compound  space group  system  theory  remark  result  observed
In3Te3Y10  #189  point defect Br_Te, 1 in 6  r²SCAN  -  lattice constant a 8.999 Å; lattice constant c 6.429 Å; mean distance from the doped site to its 11 nearest neighbours 3.397 Å; change in volume per atom -0.204 %  -
HfPt3Pd4  C2/m  -  r²SCAN  -  lattice constant a 16.20 Å; lattice constant b 4.020 Å; lattice constant c 3.938 Å  -
Ga2Al4P3As3  Pm  S substituting for As (site 3 of 3), 1 in 6  r²SCAN  -  lattice constant a 6.810 Å; lattice constant b 3.938 Å; lattice constant c 9.577 Å; mean distance from the doped site to its 4 nearest neighbours 2.452 Å; change in volume per atom -0.839 %  -
AlNi4Zn  #12  -  r²SCAN  -  lattice constant a 8.395 Å; lattice constant b 2.597 Å; lattice constant c 6.756 Å; density 8.056 g/cm³; mean distance to the nearest neighbour 2.475 Å; β of the conventional cell 113.7 °  -
Bi2CuO4 (copper bismuthate)  #130  point defect Pt_Bi, 1 in 8  GGA-PBEsol  not the ground state  lattice constant a 8.205 Å; lattice constant c 5.929 Å; mean distance from the doped site to its 4 nearest neighbours 2.017 Å; change in volume per atom -3.479 %  -
Al2NbRu3  #123  point defect Ga_Al, 1 in 8  r²SCAN  -  lattice constant a 3.076 Å; lattice constant c 9.011 Å; mean distance from the doped site to its 14 nearest neighbours 2.807 Å; change in volume per atom 0.095 %  -
NiAl8  I4/mmm  -  r²SCAN  -  lattice constant a 8.317 Å; lattice constant c 3.905 Å  -
B20 iron monosilicide  -  -  r²SCAN  -  lattice constant a 4.405 Å; density 6.524 g/cm³; mean distance to the nearest neighbour 2.257 Å; shortest distance between two atoms 2.257 Å  a = 4.487 Å (single crystal, powder X-ray diffraction), density = 6.21 g/cm³ (cubic)
Al13Co4  #58  point defect Si_Al (site 8 of 15), 1 in 78  r²SCAN  -  lattice constant a 12.28 Å; lattice constant b 14.33 Å; lattice constant c 8.111 Å; mean distance from the doped site to its 11 nearest neighbours 2.587 Å; change in volume per atom -0.237 %  -
LiNbO3-type ZnTiO3  R3c  Ag substituting for Zn, 25% Ag  r²SCAN  -  lattice constant a 5.139 Å; lattice constant c 13.85 Å; mean distance from the doped site to its 6 nearest neighbours 2.279 Å; change in volume per atom 2.934 %  -
2H-molybdenum(IV) sulfide  #194  -  r2SCAN+D3(BJ)  -  lattice constant a 3.169 Å; lattice constant c 12.35 Å  a = 3.15, c = 12.3 Å (hexagonal)
Al23PbRu4  #8  -  r²SCAN  -  lattice constant a 9.951 Å; lattice constant b 17.96 Å; lattice constant c 6.620 Å  -
In2IrRh  #225  -  r²SCAN  -  lattice constant a 6.430 Å; density 13.11 g/cm³; mean distance to the nearest neighbour 2.784 Å; shortest distance between two atoms 2.784 Å  -
KNbO3 (potassium niobium oxide)  #38  point defect Ge_Nb, 1 in 8  r²SCAN  -  lattice constant a 3.959 Å; lattice constant b 5.650 Å; lattice constant c 5.658 Å; mean distance from the doped site to its 6 nearest neighbours 1.957 Å; change in volume per atom -2.750 %  -
Mn2CoAl  F-43m  Au substituting for Co, 1 in 8  r²SCAN  -  lattice constant a 5.971 Å; mean distance from the doped site to its 8 nearest neighbours 2.677 Å; change in volume per atom 3.287 %  -
MoPdSe6Zr  #8  -  r2SCAN+D3(BJ)  -  lattice constant a 12.32 Å; lattice constant b 3.412 Å; lattice constant c 10.38 Å; density 6.452 g/cm³; mean distance to the nearest neighbour 2.524 Å; β of the conventional cell 115.2 °  -
Al3As7Ga2In2  #8  -  r²SCAN  -  lattice constant a 7.098 Å; lattice constant b 4.098 Å; lattice constant c 23.59 Å  -
Ni9W4  #166  -  r²SCAN  -  lattice constant a 4.625 Å; lattice constant c 25.06 Å  -
Ba2MgIrO6  Fm-3m  Sr substituting for Mg, 1 in 4  GGA-PBEsol  not the ground state  lattice constant a 8.173 Å; mean distance from the doped site to its 6 nearest neighbours 2.230 Å; change in volume per atom 4.549 %  -
CuMn5S8  I-4m2  Ge substituting for Mn (4-fold site), 1 in 10  GGA-PBEsol  -  lattice constant a 6.767 Å; lattice constant c 9.557 Å; mean distance from the doped site to its 4 nearest neighbours 2.309 Å; change in volume per atom 0.881 %  -
LaLuNb2O8  #3  point defect F_O (site 1 of 4), 1 in 16  HSE  -  lattice constant a 5.268 Å; lattice constant b 5.350 Å; lattice constant c 5.561 Å  -
Heusler NbCo2Al  Fm-3m  Cu substituting for Co, 12.5% Cu  r²SCAN  -  lattice constant a 5.957 Å; mean distance from the doped site to its 8 nearest neighbours 2.593 Å; change in volume per atom 1.089 %  -
Ag2F8U  #139  -  HSE  -  lattice constant a 5.943 Å; lattice constant c 10.80 Å; density 5.274 g/cm³; mean distance to the nearest neighbour 2.196 Å; mean distance from Ag to its 8 nearest neighbours 2.594 Å  -
Te4Zr5  #87  point defect Au_Zr (12-fold site), 1 in 15  r²SCAN  -  lattice constant a 10.87 Å; lattice constant c 3.824 Å; mean distance from the doped site to its 12 nearest neighbours 3.142 Å; change in volume per atom -1.306 %  -
TiRuRhAl  F-43m  -  r²SCAN  -  lattice constant a 6.048 Å; density 8.373 g/cm³; mean distance to the nearest neighbour 2.619 Å; shortest distance between two atoms 2.619 Å  -
LiO6Pb2Sc  #146  point defect In_Pb (site 1 of 2), 12.5% In  r²SCAN  -  lattice constant a 5.447 Å; lattice constant c 14.61 Å; mean distance from the doped site to its 6 nearest neighbours 2.184 Å; change in volume per atom -0.307 %  -
SrO2  Cmcm  -  HSE  -  lattice constant a 5.139 Å; lattice constant b 8.282 Å; lattice constant c 4.893 Å  -
MoRhZr2  #123  point defect Pb_Mo, 1 in 8  r²SCAN  -  lattice constant a 3.322 Å; lattice constant c 6.641 Å; mean distance from the doped site to its 8 nearest neighbours 2.979 Å; change in volume per atom 1.463 %  -
MgHg2Zn2Se5  I-4m2  Cu substituting for Zn, 1 in 10  r²SCAN  -  lattice constant a 4.184 Å; lattice constant c 29.60 Å; mean distance from the doped site to its 4 nearest neighbours 2.428 Å; change in volume per atom -0.374 %  -
Sn3GeSi2  Cm  In substituting for Sn (site 2 of 6), 1 in 18  r²SCAN  -  lattice constant a 14.11 Å; lattice constant b 4.283 Å; lattice constant c 12.11 Å; mean distance from the doped site to its 4 nearest neighbours 2.618 Å; change in volume per atom -0.018 %  -
CuGaTe4Zn2  #121  point defect Bi_Te, 1 in 16  r²SCAN  -  lattice constant a 6.060 Å; lattice constant c 12.23 Å; mean distance from the doped site to its 4 nearest neighbours 2.663 Å; change in volume per atom 0.447 %  -
4Hc-tantalum(IV) selenide  -  point defect Sn_Se (site 1 of 4), 1 in 24  r2SCAN+D3(BJ)  -  lattice constant a 3.433 Å; lattice constant c 25.35 Å; mean distance from the doped site to its 3 nearest neighbours 2.907 Å; change in volume per atom -1.974 %  -